When Hg<sub>2</sub>PbP<sub>2</sub> [P-4m2] (at 3 GPa) is calculated with DFT (PBE), the computed bandgap is 0.00 eV.

We ran WC on AgNa<sub>7</sub>O<sub>4</sub> [R-3m] and found that its cell volume per atom is 20.1 A^3/atom.

We ran DFT (r2SCAN) on CrNiSe2 [P-3m1] (+0.8% uniaxial strain along [1-100]) and found that its magnetic moment per atom is 0.50 μ_B/atom.

We ran AM05 on cubic CsGeBr3 [Pm-3m] and found that its hole conductivity effective mass (directional harmonic mean) is 0.048 m_e, its shear modulus (VRH average) is 13.62 GPa, its Hill Young's modulus E<sub>H</sub> is 34.27 GPa, its C<sub>11</sub> is 50.69 GPa and its C<sub>12</sub> is 9.99 GPa.

When cubic CsCdCl<sub>3</sub> [Pm-3m] (under biaxial strain of +1.5% in the (001) plane) is calculated with r²SCAN+D3(BJ), the cell volume per atom is 29.2 A^3/atom. In the lab, unstrained CsCdCl3 (Pm-3m) shows a volume of 28.12 Å³/atom (diffraction).

We ran DFT (PBE) on Fe<sub>3</sub>Sn [Fm-3m] and found that its magnetic moment per atom is 1.64 μ_B/atom. Experimentally, Fe3Sn (P63/mmc) has a saturation moment per atom of 1.7 μB (single crystal, 2 K, SQUID magnetometry).

When rutile TiO<sub>2</sub> is calculated with DFT (PBE) (remark: doubtful: it includes the strain energy of another functional's geometry), the relative energy vs. the Pbcn polymorph is 4.14 meV atom⁻¹.

When caesium cadmium fluoride [Pm-3m] (in the CsMgF<sub>3</sub> lattice) is calculated with DFT (PBEsol) (remark: without LO-TO splitting), the highest Γ-point phonon frequency is 581 cm⁻¹.

When Al<sub>4</sub>PAs<sub>2</sub>Sb [Pmm2] is calculated with PBE+D3(BJ) (remark: doubtful: it includes the strain energy of another functional's geometry), the E<sub>form</sub> is -0.34 eV atom⁻¹.

We ran DFT-LDA on In<sub>3</sub>AlP<sub>3</sub>Sb [Amm2] (remark: doubtful: the gap is so narrow that the bands may be inverted) and found that its electron band mass is 0.05 m_e.

We ran r²SCAN+D3(BJ) on t-Te (under biaxial strain of -1.6% in the (0001) plane) and found that its cell volume per atom is 33.4 A^3/atom. Experiment gives unstrained Te (P3121) a volume of 33.94 Å³/atom (diffraction).

We ran SCAN on Hf3TiO8 [P2/m] (+1% biaxial strain in the (100) plane, other dimensions held) and found that its total energy per atom referenced to zero strain is 3.658 meV atom⁻¹ and its direction-averaged in-plane stress σ<sub>ip</sub> (positive for tension) is 5.463 GPa.

When B2 RuTa [Pm-3m] is calculated with DFT (r2SCAN), the density of states N(E) averaged over approximately E<sub>F</sub> ± 0.2 eV is 1.479 states/eV per atom and the average Fermi velocity is 3.466 10⁵ m/s.

We ran DFT (r2SCAN) on GeSi13 [Cm] (-4.5% biaxial strain in the (001) plane) (remark: doubtful: the gap is so narrow that the bands may be crossed or inverted) and found that its computed minimum direct band gap is 1.143 eV.

When a sheet of HgCl2 is calculated with PBE0@PBE, the computed bandgap is 4.62 eV.

We ran DFT (PBEsol) on Pb<sub>2</sub>HfSnO<sub>6</sub> [P4mm] (under biaxial strain of -0.5% in the (001) plane) and found that its cell volume per atom is 13.8 A^3/atom.

We ran r²SCAN+SOC on ordered Ge<sub>0.25</sub>Si<sub>0.75</sub>C [Cm] and found that its computed bandgap is 0.00 eV.

When klockmannite CuSe is calculated with DFT (r2SCAN), the E<sub>form</sub> is -0.19 eV atom⁻¹. As measured, it has a formation enthalpy of -33.5 kJ/mol (powder, 298.15 K, EMF).

When Cu<sub>2</sub>AlGaO<sub>4</sub> [P-3m1] is calculated with DFT-LDA (remark: without LO-TO splitting), the highest Γ-point phonon frequency is 799 cm⁻¹.

When cubic PbZrO3 [Pm-3m] is calculated with DFT (PBE) (remark: without LO-TO splitting), the highest Γ-point phonon frequency is 517 cm⁻¹.

When hcp Ti is calculated with DFT (PBEsol) (remark: without LO-TO splitting), the highest Γ-point phonon frequency is 196 cm⁻¹.

We ran DFT (PBE) on La<sub>5</sub>Co<sub>4</sub>HgGa<sub>15</sub> [I4mm] and found that its max. atomic spin moment m<sub>s</sub> is 0.000 Bohr magnetons.

When AgHgSbS<sub>3</sub> [Cc] (at the lattice parameters of AgHgAsS<sub>3</sub>) is calculated with DFT (r2SCAN), the hole conductivity effective mass (directional harmonic mean) is 0.664 m_e.

We ran DFT (PBEsol) on Hf<sub>7</sub>NbC<sub>4</sub> [R3m] and found that its density of states N(E) averaged over approximately E<sub>F</sub> ± 0.4 eV is 0.435 states/eV per atom.